| Crystal | Space group | System | Method | Calculated min. direct gap [eV] | observed |
|---|---|---|---|---|---|
| KLaTi2O6 | P4/mmm | -0.8% biaxial strain in the (001) plane | PBE | 2.060 | - |
| Sn2SO | - | sheet, -1% biaxial strain in its plane | RPBE | 1.553 | - |
| monoclinic indium gallium aluminum nitride InGa3Al2N6 | Cm, No. 8 | - | HSE06@PBE | 2.802 | - |
| GaAl2B2As5 | Imm2 | -3% uniaxial strain along [100], other dimensions held | HSE06 | 1.001 | - |
| LaNbO4 | P21 | - | HSE03 | 4.788 | LaNbO4 (C2/c): optical gap = 4.35 eV (from a fit that allows for excitons, at an unstated temperature, by diffuse reflectance, on a powder) |
| YNbO4 | Cmmm | at 3 GPa | HSE06@PBE | 4.482 | YNbO4 (monoclinic fergusonite, C2/c) at ambient pressure: band gap = 4.55 eV (powder, UV-vis diffuse reflectance) |
| cubic perovskite CsPbF3 | - | (001) biaxial strain, ε = +1% | LDA | 2.263 | - |
| monoclinic gallium aluminum phosphide GaAl2P3 | Cc, No. 9 | - | HSE06@PBE | 2.672 | - |
| In2S3 | R-3m | - | PBE+D3(BJ) | 0.964 | In2S3 (β, tetragonal, spinel type, I41/amd): smallest direct gap = 2.03 eV |
| Cd5HgS6 | P3m1 | - | WC | 0.496 | - |
| BiSbSe2Te | - | two-dimensional structure, under an in-plane biaxial strain of +1.5% | LDA | 1.065 | - |
| orthorhombic SnGeSi2O8 | Imm2, No. 44 | - | PBEsol | 2.573 | - |
| orthorhombic CuGe2N3 | Cmc21, No. 36 | (001) biaxial strain, ε = -2.4% | LAK | 0.407 | - |
| tetragonal Sc2AsPO8 | I-4m2, No. 119 | (001) biaxial strain, ε∥ = +1.5%, ε⊥ = 0 | mBJ | 5.384 | - |
| α-GaPO4 | P3121, No. 152 | (0001) biaxial strain, ε = +1.2% | HSE06@PBE | 6.871 | unstrained GaPO4 (P3121): band gap = 7.1 eV |
| SnSiO4 | P21 | +1.8% shear strain between [100] and [010] | HSE06@PBE | 4.379 | - |